eta-carbide W6Co6C: theory against experiment

Lattice constant a: calculated: DFT (PBE) 10.88 Å | lab: 10.897 Å
Debye temperature: calculated: DFT (r2SCAN) 402 K | lab: 402 K (calorimetric, T^3 term of low-temperature specific heat)